Computed values

| Compound | Space group | System | expt. | Method | Remark | Result |
|---|---|---|---|---|---|---|
| orthorhombic lanthanum platinum silicide (LaPtSi2) | Cmcm | - | - | HSE06 | - | density of states N(E) averaged over approximately EF ± 0.2 eV 0.343 states/eV per atom |
| ScSe3 | Cmcm | +1.2% uniaxial strain along [010] | - | r²SCAN+D3(BJ) | - | density of states N(E) averaged over approximately EF ± 0.2 eV 0.157 states/eV per atom; strain energy Es 0.462 meV atom⁻¹; uniaxial stress (tension positive) 0.770 GPa |
| orthorhombic Co2NiRuAl4 intermetallic | Pmm2 | - | - | r2SCAN | - | polycrystalline longitudinal sound velocity 7.319 km/s; transverse elastic wave velocity in the polycrystal 4.313 km/s; Debye temperature ΘD from the average sound velocity 622.2 K |
| monoclinic B3AlN3Sb | Pm | - | - | PBEsol | - | volume per atom 11 Å³/atom |
| monoclinic barium gadolinium sulfide (BaGd2S3) | C2/m | - | - | PET-OMat-S (machine-learned potential) | - | bulk elastic modulus 65 GPa |
| cristobalite-like germanium(IV) selenide | I-42d | - | GeSe2 (amorphous): optical gap = 2.24 eV (298 K, approximate) | HSE06 | - | calculated E_gap 2.7 eV |
| BaCaAl2O5 | Cm | - | - | HSE06 | - | onset of the high-absorption region (α ≥ 10/μm) 5.499 eV; R at 589 nm 9.824 %; index of refraction at 589 nm 1.913; imaginary part of the refractive index at 589 nm 0.000; index of refraction at 193 nm 2.166; imaginary part of the refractive index at 193 nm 0.206 |
| full-Heusler ZrCo2Ga | - | - | - | PBEsol+SOC | - | density of states N(E) averaged over approximately EF ± 0.2 eV 0.494 states/eV per atom; highest spin moment of any atom 0.555 μ_B; maximum magnitude of the site-projected orbital moment 0.017 μ_B |
| Nb15Cr | Cmmm | - | - | PBEsol | - | volume per atom 17 Å³/atom |
| FeB-type zirconium monogermanide | - | at p = 8 GPa | - | MACE-MPA-0 (machine-learned potential) | - | volume per atom 18 Å³/atom |
| MnFe3Co3Ni | P4mm | - | - | PBEsol | - | volume per atom 11 Å³/atom |
| tetragonal gadolinium palladium silicide (GdPd2Si2) | I4/mmm | [001] axis strained uniaxially by -1.5% | - | optPBE-vdW | - | volume per atom 18 Å³/atom |
| monoclinic InAl5P2As4 | Cm | - | - | WC | doubtful: it includes the strain energy of another functional's geometry | ΔEf -0.4 eV atom⁻¹ |
| rhombohedral IrCoGe2Si2 | R-3m | - | - | r2SCAN | - | ΔEf -0.2 eV atom⁻¹ |
| Mg4ZnHgAs4 | P3m1 | -1.5% uniaxial strain along [0001] | - | WC | doubtful: the gap is so narrow that the bands may be crossed or inverted | calculated minimum vertical band gap 0.158 eV |
| CdTiO3 | I4/mcm | - | CdTiO3 (Pnma): band gap = 2.8 eV (powder, diffuse reflectance) | r²SCANh | - | calculated minimum vertical band gap 3.155 eV |
| orthorhombic Sn4S3Te | Amm2 | - | - | r2SCAN | - | ΔEf -0.3 eV atom⁻¹ |
| Pb4ZnS4Se | R3m | - | - | HSE06 | - | calculated minimum vertical band gap 1.280 eV |
| rhombohedral indium tungsten oxide (In6WO12) | R-3 | [0001] axis strained uniaxially by +2.4% | - | TPSS | - | strain energy Es 3.893 meV atom⁻¹; uniaxial stress (tension positive) 4.309 GPa |
| orthorhombic Au2CdGeS4 | Pmn21 | - | - | TPSSh | - | calculated E_gap 1.9 eV |
| Mo3VSe8 | Pmm2 | - | - | r²SCAN+rVV10 | - | bulk elastic modulus 50 GPa |
| orthorhombic CoOBr | Pmmn | - | - | BEEF-vdW | - | ΔEf -0.7 eV atom⁻¹ |
| rhombohedral Si6H12N3OP | R3m | - | - | r²SCAN+rVV10 | - | volume per atom 12 Å³/atom |
| orthorhombic zirconium nickel oxide (Zr3NiO) | Cmcm | [100] axis strained uniaxially by -1% | - | PBEsol+DMFT | - | calculated E_gap 0.0 eV |